Computed values

Na2Bi2SO3 [No. 44] by MACE-MPA-0 (machine-learned potential) => Γ-point frequency of the computational cell's topmost phonon branch 386.3 cm^-1
Cd2ZnSe3 [I-4m2], (100) surface, 6.4 Å film by TPSS => theoretical E_g 1.7 eV; vs measured: bulk Cd2ZnSe3 (alloy, P63mc): band gap 1.99 eV (295 K, photoluminescence)
platinum indium arsenide Pt2InAs [No. 31] by DFT-PBE (remark: doubtful: it includes the strain energy of another functional's geometry) => heat of formation -0.3 eV per atom
Te [P4/mmm] by DFT (LDA) => DOS within ~0.4 eV of E_F 0.572 states/eV per atom
Na2ClF [No. 123] by MACE-MPA-0 (machine-learned potential) => volume per atom 19 Å3/atom
lead cadmium telluride PbCdTe2 [No. 166] by DFT-PBEsol => volume per atom 30 Å3/atom
intermetallic FeCo3PtNi3 [No. 25], Ir dopant on a Co site (site 2 of 2), with 8.33% iridium by DFT-PBEsol => DOS within ~0.4 eV of E_F 1.168 states/eV per atom, spin polarization P close to the Fermi level -47.43 %, total spin moment m_s of the cell 38.16 μB, largest on-site spin moment 2.711 μB
potassium manganese sulfide KMnS2 [No. 15] by revPBE => magnetic moment per atom 0.5 Bohr magnetons per atom
K2PtCl6-type Rb2TiCl6 (111) surface, 5.7-Å-thick slab by DFT (LDA) (remark: doubtful: it includes the strain energy of another functional's geometry) => specific surface energy 0.1 J/m²
zirconium tungsten carbide Zr4WC5 [No. 166], Hf dopant on a Zr site (site 1 of 2), substituted fraction x = 1/16 by DFT (r2SCAN) => DOS within ~0.4 eV of E_F 0.212 states/eV per atom
Ge5SSeTe3 (010) surface [No. 8], 4.1-Å-thick slab by hybrid DFT (HSE06) => conduction band minimum below the vacuum level 3.8 eV
ordered In0.375Al0.625P [No. 8], Se dopant on a P site (site 8 of 8), substituted fraction x = 1/16 by DFT-PBEsol => energy of substitution 0.5 eV
Sn3GeO8 [Pmm2], neutral Sn vacancy (site 1 of 6), 24-atom cell by DFT-PBE => total spin moment m_s of the cell 3.993 μB, largest on-site spin moment 0.583 μB
CoNiSi4 [I41/amd], (110) surface, 3.8 Å film by DFT (r2SCAN) (remark: doubtful: it includes the strain energy of another functional's geometry) => specific surface energy 1.7 J/m²
tungsten telluride WTe2, two-dimensional crystal by DFT-PBEsol => E_vac − E_F 4.5 eV
ordered AlP0.5Sb0.5 [No. 8] by MACE-MPA-0 (machine-learned potential) => volume per atom 25 Å3/atom
hafnium nickel silicide HfNi2Si2 [No. 139] by r²SCAN+rVV10 => DOS within ~0.4 eV of E_F 0.496 states/eV per atom
barium lanthanum niobium oxide Ba2LaNbO6 [No. 12], (010) face, 9.1-Å-thick slab by WC (remark: doubtful: it includes the strain energy of another functional's geometry) => specific surface energy 1.2 J/m²
ordered PdGe0.5Si0.5 (010) surface [No. 26], 6.2-Å-thick slab by PET-OMat-S (machine-learned potential) => specific surface energy 1.3 J/m²
zinc-blende AlP [F-43m], Ga substituting for Al, 1 in 16 by revPBE => theoretical largest gap near E_F 1.651 eV, theoretical E_LUMO − E_HOMO 1.651 eV; vs measured: undoped AlP (F-43m): band gap 2.45 eV (300 K)
TaNb3N4 [Cm] by revTPSS => DOS within ~0.4 eV of E_F 0.132 states/eV per atom
SnGeSi (100) surface [No. 12], 18.6 Å film with H-terminated surfaces by DFT-PBEsol => IP 4.3 eV
AgCrSeTe (11-20) surface [No. 160], 4.3-Å-thick slab by DFT-PBEsol => magnetic moment per atom 0.8 Bohr magnetons per atom
Al2NP [R3m], In substituting for Al (4-fold site), 1 in 14 by PBE+D3(BJ) => energy of substitution 2.2 eV
Pt5S4Se6 [P1], neutral Pt vacancy (site 1 of 5), 30-atom cell, from the pure elements by PET-OMAD-S (machine-learned potential) (remark: doubtful: it includes the strain energy of another functional's geometry) => E_form 3.2 eV
titanium iridium silicide TiIrSi2 [No. 11], neutral antisite Ti on the Ir sublattice, 32-atom cell, chemical potentials of the pure elements by DFT-PBEsol => E_form 0.8 eV
Ta3CN2 [Amm2], (010) surface, 4.6 Å film by DFT-PBE => mean nearest-neighbour distance 2.028 Å, slab thickness d between the centres of the outermost atoms 3.512 Å, minimum distance between any two atoms 2.005 Å
InGaNAs [No. 160], neutral antisite As on the Ga sublattice, 28-atom cell, chemical potentials of the pure elements by DFT-PBE => E_form 1.8 eV
NiGaS2Br2, two-dimensional crystal by hybrid DFT (HSE06) (remark: doubtful: a missing or small moment may come from starting with too little spin, or none) => largest on-site spin moment 0.001 μB
RuNiGeSi (001) surface [No. 11], 6.5-Å-thick slab by DFT-PBE => mean nearest-neighbour distance 2.336 Å, slab thickness d between the centres of the outermost atoms 5.502 Å, minimum distance between any two atoms 2.287 Å
intermetallic Li3Bi (0001) surface [No. 194], 4.2-Å-thick slab by DFT-PBEsol => specific surface energy 0.4 J/m²
intermetallic TiTaAl4 [No. 38], neutral vacancy on the Al sublattice (site 4 of 4), 36-atom cell, chemical potentials of the pure elements by rSCAN (remark: doubtful: it includes the strain energy of another functional's geometry) => E_form 2.3 eV